DFT results

We ran r²SCAN+rVV10 on Cd₅Al₂Te₈ in I-4m2 and found that its formation energy per atom is -0.52 eV/atom.
We ran r²SCAN+rVV10 on Ba₄Sn₉Bi₃ in P6₃/mmc and found that its bulk modulus B is 37 GPa.
When a (2 1 0)-oriented surface of FeCoB₂ in P2₁/m is calculated with DFT-r2SCAN, the work function φ is 5.15 eV.
When Sc₂V₃O₈ in C2 is calculated with DFT-r2SCAN, the atomic volume is 11.7 A^3/atom.
We ran DFT-r2SCAN on a (2 0 -1)-oriented surface of Sr₂Ag₃Al in Cm and found that its surface formation energy is 0.59 J/m².
When TiCuSn in P63mc is calculated with r²SCAN+rVV10, from the optical spectrum, the plasma frequency ωp of the free electrons is 2.14 eV.
When SnS (Pnma) is measured, the shear modulus is 14.5 GPa (ultrasonic pulse echo) and the Young's modulus is 39.6 GPa (ultrasonic pulse echo). When tin(II) sulfide in Cmc2₁ is calculated with r²SCAN+rVV10, the G-modulus is 21 GPa and the Young modulus is 51 GPa.
We ran DFT-r2SCAN on cobalt antimony sulfide in P2₁3 and found that its ε∞ (r2SCAN) is 20.73.
When Ba₄Bi₂O in I4mm (temperature: 600, bands: hse06, carriers: holes, doping: 19) is calculated with r²SCAN's bands fitted to HSE06's (without spin-orbit coupling), the HSE06 bandgap used in the calculation is 1.11 eV.
When K₃NaRu₂O₈ in C2/c is calculated with time-dependent r²SCAN, the energy of the dominant peak in the electron energy-loss spectrum from time-dependent DFT is 30.1 eV.
When Ba₆Pt₂Zn in C2/m is calculated with DFT-r2SCAN, the density is 5.26 g/cm^3, the ΔE vs. competing phases is 106 meV per atom, the atomisation energy per atom is 3.22 eV/atom and the D(EF) is 0.89 per eV per atom.
We ran DFT-r2SCAN on NiMn₂Te₄ in Fd-3m and found that its atomic volume is 25.1 A^3/atom.
When Sr₃Sn₂O₇ in Cmcm is calculated with DFT-HSE06, the calculated bandgap energy is 4.09 eV.
When SnAsTe₃ in R3m is calculated with optB88-vdW, the atomic volume is 30.5 A^3/atom.
When double perovskite neodymium magnesium titanate is calculated with DFT-r2SCAN, the G-modulus is 92 GPa and the Young modulus is 234 GPa.
When Ba₃Sr₃Sb₂N₂ in P6₃/mmc is calculated with TASK, the calculated Eg,dir^TASK − Eg,fund^TASK is 0.00 eV.
In the lab, Fe2O3 (hematite (alpha, corundum type), R-3c) shows an ionisation energy of 6.6 eV (film, photoelectron spectroscopy). When the (011) surface of post-perovskite Fe2O3 in Cmcm is calculated with r²SCAN+U, the ionisation energy is 6.82 eV.
When ZnAuGaSe₃ in Cm is calculated with HSE06 with spin-orbit coupling where it matters, over all directions, the me* is 0.08 m0.
When CaMg₆MnO₈ in P4/mmm is calculated with Boltzmann equation in r²SCAN+U (remark: without scattering by spins), the κ_lat anisotropy ratio (max/min) at 300 K from BTE calculations using r2SCAN with a Hubbard U correction is 1.03, the κ_lat along the lowest-conductivity axis (T = 300 K, BTE, r²SCAN+U) is 13.99 W m⁻¹ K⁻¹, the Tr(κph)/3 at 300 K from the phonon Boltzmann equation at the r2SCAN+U level is 14.31 W m⁻¹ K⁻¹ and the κl,avg at T = 300 K and grain size d = 20 nm from r²SCAN+U is 4.96 W m⁻¹ K⁻¹.
When Sc₄GeS₃ in I4/mmm is calculated with DFT-r2SCAN, the density is 3.90 g/cm^3, the ΔE vs. competing phases is -6 meV per atom, the atomisation energy per atom is 5.46 eV/atom and the D(EF) is 0.37 per eV per atom.
When Sr₃LaNb₃O₁₂ in R3 is calculated with r²SCAN+rVV10, the total magnetic moment per atom is 0.00 μB/atom.
We ran Boltzmann equation in r²SCAN+rVV10, with Cs's mass set to 23 on Cs₂Ag₂ZrSe₄ in C222 (temperature: 300, mass of: Cs, mass: 23.0) and found that its r2SCAN Boltzmann-transport lattice thermal conductivity κ_lat at 300 K, averaged over x, y and z, with the mass of one element artificially changed is 0.93 W m⁻¹ K⁻¹, its phonon thermal conductivity κph in the highest-κ direction at 300 K, from the Boltzmann equation with r2SCAN and a modified mass for one element is 1.13 W m⁻¹ K⁻¹, its lowest directional κL at 300 K (r2SCAN, phonon BTE, mass of one element altered) is 0.58 W m⁻¹ K⁻¹, its ratio of maximum to minimum directional lattice thermal conductivity at 300 K from the Boltzmann transport equation with r2SCAN and an altered atomic mass for one element is 1.96, its isotopically pure average lattice thermal conductivity at 300 K (r2SCAN, BTE, one element's mass changed) is 0.93 W m⁻¹ K⁻¹ and its mean relative phonon linewidth at 300 K (BTE, r2SCAN, one element's mass changed) is 4.18 %.
When Ba₂S₃ in I4₁md is calculated with the Bethe-Salpeter equation (on r²SCAN's bands), the BSE-calculated electron–hole binding energy of the lowest-lying spin-singlet exciton is 0.580 eV, the E(S1) − E(T1) is 488.3 meV and the E(first non-dark singlet) − E(S1) is 0.000 meV.
We ran DFT-r2SCAN on MgPd₂Sn₂ in Pmmn and found that its ⟨ε2^inter⟩ (λ = 800–2500 nm) is 30.3, its ⟨σ_abs⟩/V over the 700–1350 nm band for a small sphere in H₂O is 4.9 μm² per μm³ and its ⟨σ_abs⟩/V over the 400–700 nm band for a small sphere in H₂O is 22.4 μm² per μm³.